Calculated properties

When ScVO$_{3}$ (R-3) is calculated with PBEsol, the cell volume per atom is 10.6 A^3/atom. When Sc$_{3}$MgO (Pm-3m) is calculated with SevenNet-l3i5 (machine-learned potential), the cell volume per atom is 18.0 A^3/atom. We ran PBEsol on Ga$_{5}$Al$_{2}$N$_{5}$P$_{2}$ (Cm) and found that its cell volume per atom is 13.3 A^3/atom. We ran PET-OMat-S+D3(BJ) (machine-learned potential) on Ga$_{4}$SeS$_{3}$ (C2/m) and found that its cell volume per atom is 22.3 A^3/atom. When LaY3Bi2AsTe (C2/m) is calculated with HSE06, the cell volume per atom is 30.2 A^3/atom. We ran PET-MAD-S 1.6 (machine-learned potential) on GaB$_{3}$P$_{4}$ (Amm2) and found that its cell volume per atom is 14.4 A^3/atom. When Zr4CN (F222) is calculated with r2SCAN, the cell volume per atom is 16.9 A^3/atom. When Ca$_{2}$MoN$_{3}$ (P-1) is calculated with r2SCAN+D3(BJ), the cell volume per atom is 14.8 A^3/atom. We ran OFR2 on Hf6VSb2 (P-62m) and found that its cell volume per atom is 20.6 A^3/atom. When CaFe$_{2}$SiP (I4mm) is calculated with PBEsol, the cell volume per atom is 14.3 A^3/atom. When Ta$_{3}$Ag$_{2}$ (Fmmm) is calculated with EAM (force field) (remark: doubtful: it relaxed to a cell whose proportions differ from the given one's by over 8%), the cell volume per atom is 18.3 A^3/atom. We ran SevenNet-l3i5 (machine-learned potential) on Pt$_{5}$Cu (C2/m) and found that its cell volume per atom is 15.2 A^3/atom. When Cs$_{2}$CeBr$_{6}$ (P-3m1) is calculated with r2SCAN, the cell volume per atom is 38.3 A^3/atom. We ran PBEsol on NbIr$_{2}$ (I4$_{1}$/amd) and found that its cell volume per atom is 15.0 A^3/atom. When Au$_{6}$Cu$_{5}$In (P2/m) is calculated with r2SCAN+rVV10, the cell volume per atom is 15.1 A^3/atom. We ran rVV10 on ScIBr (P2$_{1}$/m) and found that its cell volume per atom is 30.2 A^3/atom. We ran r2SCAN on Zr$_{3}$TiCo$_{4}$Ge$_{4}$ (Pm) and found that its cell volume per atom is 14.9 A^3/atom. We ran PBEsol on CaRhSb$_{2}$ (P4/nmm) and found that its cell volume per atom is 23.1 A^3/atom. When ZrS2 (Fd-3m) is calculated with r2SCAN, the cell volume per atom is 23.9 A^3/atom. We ran SevenNet-0 (machine-learned potential) on Cd$_{2}$Zn$_{3}$Hg$_{3}$S$_{2}$Te$_{6}$ (C2) and found that its cell volume per atom is 31.2 A^3/atom. We ran r2SCAN+rVV10 on Ta$_{2}$RuNiSn$_{2}$ (I-42d) and found that its cell volume per atom is 18.5 A^3/atom. When Ni6Cu5Al (Immm) is calculated with SevenNet-0 (machine-learned potential), the cell volume per atom is 11.4 A^3/atom. When TaNbN (P-3m1) is calculated with r2SCAN, the cell volume per atom is 13.5 A^3/atom. We ran PBEsol on Cu5Zn4Sn (P4/mmm) and found that its cell volume per atom is 13.4 A^3/atom. We ran N12 on CaPdAlSi$_{2}$ (I-4m2) and found that its cell volume per atom is 16.8 A^3/atom. When MgCu$_{5}$ (R32) is calculated with EAM (force field), the cell volume per atom is 13.9 A^3/atom. We ran PBEsol on CrAu$_{8}$Ag$_{2}$ (P-1) (remark: not the ground state) and found that its cell volume per atom is 16.7 A^3/atom. When BaCaBi (P4/nmm) is calculated with r2SCAN, the cell volume per atom is 39.4 A^3/atom. When GaGeSe (R-3m) is calculated with r2SCAN+D3(BJ), the cell volume per atom is 24.1 A^3/atom. When Pt$_{4}$SeS$_{3}$O$_{16}$ (Imm2) is calculated with PBEsol (remark: doubtful: the cell isn't fully relaxed), the cell volume per atom is 11.6 A^3/atom. As measured, HfO2 (P21/c) has a volume of 11.53 Å³/atom (diffraction). We ran PBEsol on rutile HfO$_{2}$ and found that its cell volume per atom is 12.3 A^3/atom. When RbNa$_{2}$Au$_{3}$Sb$_{2}$ (R-3m) is calculated with SevenNet-l3i5+D3(BJ) (machine-learned potential), the cell volume per atom is 26.3 A^3/atom.